Simulation summary

According to rev-vdW-DF2, orthorhombic I in Cmce has a volume per atom of 40.1 Å3/atom. Experimentally, I (Cmce) has a volume of 41.15 Å³/atom (100 K, diffraction).

According to SCAN, ZrRu2Sn in Fm-3m (remark: doubtful: the gap is so narrow that the bands may be crossed or inverted) has a calculated band gap of 0.12 eV.

According to hybrid DFT (HSE06), InB$_2$NAs$_2$ in P3m1 has a DOS near E$_F$ (about ±0.4 eV) of 0.143 states/eV per atom.

According to mBJ, NaLiRaSnTe4 in I-4 has an electron effective mass of 0.51 m_e.

At the DFT (r2SCAN) level, CuCo$_3$Se$_4$S$_4$ in C2/m shows a minimum distance from Cu to its nearest neighbors of 2.260 angstrom and a maximum distance from Cu to its first-shell neighbors of 2.260 angstrom.

At the r2SCAN+D3(BJ) level, TiSe$_2$ in P6$_3$mc (ε$_{biax}$ = -1% in the (0001) plane) shows a volume per atom of 21.9 Å3/atom. Measurements on unstrained TiSe2 (P-3m1) find a volume of 21.60 Å³/atom (diffraction).

At the DFT-PBEsol level, orthorhombic tridymite (SiO$_2$) in C222$_1$ shows an electron effective mass of 0.55 m_e. Experimentally, SiO2 (amorphous) has an electron mass of 0.5 m_e (film, tunnelling effective mass, thermally grown thin oxide, Fowler-Nordheim tunnelling).

At the MACE-MPA-0 (machine-learned potential) level, CuAgPdS$_4$ in Imma shows a min. optical phonon freq. at Γ (imag. as negative) of 31.84 cm⁻¹.